| Formula | Space group | Case | Functional | Result | experiment |
|---|---|---|---|---|---|
| lanthanum carbide | - | thin (110)-oriented layer, about 14 Å thick, with Ce for the outermost La | r2SCAN | N(E) within ~0.2 eV of E_F 0.372 states/eV per atom; degree of spin polarisation around E_F 14.60 %; largest local spin magnetic moment μ_spin 0.960 μ_B | - |
| (100) AsNb2P surface | Imm2 | 8.5 Å film | PBE | N(E) within ~0.2 eV of E_F 0.710 states/eV per atom | - |
| W4Mo3N7 | P-6m2 | Nb substituting for Mo (site 2 of 2), 11.1% Nb | r2SCAN | N(E) within ~0.4 eV of E_F 0.520 states/eV per atom | - |
| (0001) elemental thallium surface | P63/mmc | 8.3 Å film | PBEsol | N(E) within ~0.2 eV of E_F 0.826 states/eV per atom | - |
| Nb3In | Pm-3n | - | TPSS | V/N 18.7 A^3/atom | volume = 18.64 Å³/atom (diffraction) |
| silicon(IV) oxide | - | thin (0001)-oriented layer, about 9 Å thick, with S for the outermost O | LDA | VBM depth below vacuum 7.15 eV | - |
| In3Ga2As3Sb2 | R3m | (11-20) surface, 6.5 Å film | r2SCAN | calculated E_g 0.54 eV | - |
| (110) C2TaV surface | P4/mmm | 4.4 Å film | PBE | N(E) within ~0.2 eV of E_F 0.500 states/eV per atom | - |